Simulation summary

[PBE] rhombohedral Y₃Sc₄N₇ (R3m, No. 160), carbon substitutional on nitrogen (site 4 of 7), 14.3% C: calculated E_LUMO − E_HOMO = 0.000 eV
[LDA] tetragonal LaNiBN (P4/nmm, No. 129): cell parameter a = 3.698 Å, c-axis lattice parameter = 7.242 Å, volumetric mass density = 7.459 g/cm³, average nearest-neighbor distance = 1.864 Å, minimum nearest-neighbour distance = 1.437 Å; vs measured: a = 3.72, c = 7.59 Å
[LDA] ScB2N3 (C2/m), (100) surface, 5.3 Å film: workfunction = 4.77 eV
[PBEsol] orthorhombic aluminium niobate (AlNbO₄) (Pbcn, No. 60), neutral niobium-on-aluminum antisite, 48-atom cell, from the pure elements: formation enthalpy = 2.77 eV
[LDA] 3R-tungsten disulphide: calculated band gap Eg = 0.82 eV; vs measured: optical gap = 2.07 eV (3R)
[SevenNet-l3i5 (machine-learned potential)] monoclinic LuZrPt₂Au₂ (Cm, No. 8) (remark: doubtful: the cell and its end members may not have kept one structure): ΔH_mix relative to LuZrAu₄ (C2/m) and LuZrPt₄ (C2/m) = -65.56 meV atom⁻¹
[PBE+D3(BJ)] trigonal SrMg₂CS (P3m1, No. 156), neutral sulfur self-interstitial, 30-atom cell, from the pure elements (remark: doubtful: it includes the strain energy of another functional's geometry): formation enthalpy = -0.40 eV
[HSE06@PBE] C (Fd-3m), (110) surface, 18.9 Å film, hydrogen-capped: conduction band minimum below the vacuum level = 0.81 eV